{"compound": "IrPd", "space_group": "#187", "method": "HSE12", "remark": "without LO-TO splitting", "highest phonon wavenumber at q = 0 (without LO–TO splitting) [cm⁻¹]": 195}
{"compound": "Zn₃Ag₅Al₄", "space_group": "#8", "method": "PBEsol+D3(BJ)", "theoretical energy gap [eV]": 0.00}
{"compound": "Ti5Co", "space_group": "P4/mmm", "method": "r2SCAN", "remark": "without LO-TO splitting", "highest phonon wavenumber at q = 0 (without LO–TO splitting) [cm⁻¹]": 298}
{"compound": "Ga4NP2Sb", "space_group": "P3m1", "system": "+2% uniaxial strain along [1-100]", "method": "r2SCAN", "mean transverse normal strain [%]": -0.657}
{"compound": "Cs₃Bi₂Br₉", "space_group": "#164", "system": "+3% biaxial strain in the (0001) plane", "method": "DD-r2SCANH", "theoretical Eg^dir [eV]": 4.389, "experiment": "unstrained Cs3Bi2Br9 (P-3m1): band gap 2.5 eV"}
{"compound": "AgHTe", "space_group": "#11", "method": "PBEsol", "formation energy per atom [eV per atom]": 0.09}
{"compound": "M-YTaO4", "space_group": "C2/c", "system": "at 4.5 GPa", "method": "HSE06", "remark": "without LO-TO splitting", "highest phonon wavenumber at q = 0 (without LO–TO splitting) [cm⁻¹]": 843, "experiment": "YTaO4 (C2/c) at ambient pressure: highest zone-centre phonon 825 cm⁻¹ (powder, Raman at room temperature)"}
{"compound": "Mg₂Hg₂S₃Se", "space_group": "#160", "system": "-2% biaxial strain in the (11-20) plane", "method": "PBEsol", "lowest optical phonon frequency at Γ (imaginary shown as negative) [cm⁻¹]": 18.19}
{"compound": "ordered ZnS₀.₇₅Te₀.₂₅", "space_group": "#160", "system": "-1.5% uniaxial strain along [0001]", "method": "HSE06", "theoretical Eg^dir [eV]": 1.261, "strain energy per atom [meV per atom]": 1.687, "uniaxial stress σ (positive in tension) [GPa]": -1.616}
{"compound": "Sb₂BiPTe₂Se₄", "space_group": "#8", "method": "r2SCAN+D3(BJ)", "average distance between Bi and its 5 nearest neighbours [Å]": 2.925, "average distance between P and its 5 nearest neighbours [Å]": 2.851}
{"compound": "Ga₂CO", "space_group": "#122", "method": "PBEsol", "bulk elastic modulus [GPa]": 151}
{"compound": "BaMg3SnN4", "space_group": "Cm", "method": "PBEsol", "remark": "doubtful", "mean clamped-ion dielectric constant": 6.715, "n∞ (orientational average)": 2.591}